PBE run on ordered Mo0.25W0.75 (space group Fm-3m, #225), using the Nb3Mo cell parameters finished: min. optical phonon freq. at Γ (imag. as negative) = 138.8 cm-1
r²SCAN+rVV10 run on RuFe (space group Pm-3m, #221) (remark: doubtful) finished: volume per atom = 13 Å^3/atom
r2SCAN run on Ag2VCrO4 (space group P2/c) finished: max. atomic spin moment m_s = 2.850 Bohr magnetons
PBE run on PbMgO3 (space group R3c, #161) (remark: doubtful) finished: mean electronic dielectric constant ε_∞ = 6.206, static refractive index n(0) averaged over directions = 2.491
PBEsol run on LiZnP (lithium zinc phosphide) (space group F-43m, #216) finished: min. optical phonon freq. at Γ (imag. as negative) = 237.9 cm-1
LDA run on B2 CoFe (space group Pm-3m) (remark: without LO-TO splitting) finished: highest-frequency Γ mode without LO–TO splitting = 237 cm-1
PBEsol run on ZnSiN2 (zinc silicon nitride) (space group P3m1, #156) finished: Voigt–Reuss–Hill shear modulus = 94.31 GPa, modulus of elasticity (Hill average) = 241.5 GPa, C11 = 319.3 GPa, C12 = 125.3 GPa, C13 = 90.83 GPa
r2SCAN run on Al5P3As2 (space group I-4m2), -1.5% biaxial strain in the (110) plane finished: a-axis lattice constant = 3.931 angstrom, c = 27.34 angstrom, crystallographic density D_x = 2.971 g/cm3, mean NN distance = 2.389 angstrom, minimum first-shell distance around Al = 2.372 angstrom, maximum distance from Al to its first-shell neighbors = 2.427 angstrom
PBE+D3(BJ) run on BeSnS2 (space group Cm, #8) finished: ΔH_f = -0.6 eV/atom
HSE06@PBE run on beta-germanium nitride (space group P6_3/m, #176), +0.5% (0001) biaxial strain finished: calculated E_g = 3.0 eV
PW91 run on K2NaMoF6 (space group Fm-3m) (remark: doubtful: it includes the strain energy of another functional's geometry) finished: ΔH_f = -2.8 eV/atom
GFN1-xTB (tight binding) run on chalcopyrite In0.5Ga0.5P (space group I-42d, #122), -1.5% (001) biaxial strain finished: volume per atom = 24 Å^3/atom
PBE+D3(BJ) run on K3ClBr2 (space group P3m1), P3m1 order with 12% unlike pairs (remark: doubtful: it includes the strain energy of another functional's geometry) finished: ΔH_f = -2.0 eV/atom
PBEsol run on ordered YNi4Ga0.5Al0.5 (space group Cmmm, #65), +1% (010) biaxial strain, out-of-plane dimension fixed finished: mean NN distance = 2.492 angstrom, minimum first-shell distance around Al = 2.431 angstrom, maximum distance from Al to its first-shell neighbors = 2.448 angstrom
HSE06@PBE run on MgSnO2 (space group P4mm), at 4 GPa finished: calculated E_g = 1.6 eV
vdW-DF-C09 run on GaBNSb (space group R3m, #160) finished: volume per atom = 15 Å^3/atom
GW (G0W0@LDA) run on alpha-molybdenum ditelluride, -1% (0001) biaxial strain finished: calculated smallest valence-to-conduction band gap at the same k-point = 1.432 eV [experimental value: MoTe2 (P63/mmc): smallest direct gap 1.06 eV (roughly, as the A exciton's energy, at an unstated temperature, by spectroscopic ellipsometry, on exfoliated multilayer flakes)]
PBE+D3(BJ) run on HfZrSe4 (space group P-3m1) (remark: doubtful: the gap is so narrow that the bands may be crossed or inverted) finished: calculated smallest valence-to-conduction band gap at the same k-point = 0.984 eV
MACE-MPA-0 (machine-learned potential) run on ordered Hf0.25Zr0.5Ti0.25O2 (space group I-42m, #121), -2% (110) biaxial strain finished: volume per atom = 11 Å^3/atom
PBEsol run on ordered In0.25Al0.75P0.5As0.5 (space group P3m1, #156) (remark: without LO-TO splitting) finished: highest-frequency Γ mode without LO–TO splitting = 424 cm-1
GLLB-SC run on oldhamite (calcium sulfide), at 2 GPa finished: calculated E_g = 4.6 eV [experimental value: CaS (Fm-3m) at ambient pressure: band gap 4.41 eV]
PBEsol run on BeSe (beryllium selenide) (space group F-43m, #216), using the BeS cell parameters finished: calculated E_g = 2.0 eV [experimental value: unstrained BeSe (adamantine, F-43m): band gap 4.3 eV (300 K)]
PBEsol run on Pr2ZnO4 (space group I4/mmm) finished: volume per atom = 13 Å^3/atom
PBEsol run on NiPtGe2 (space group Pmn2_1, #31) finished: maximum distance from Pt to its first-shell neighbors = 2.878 angstrom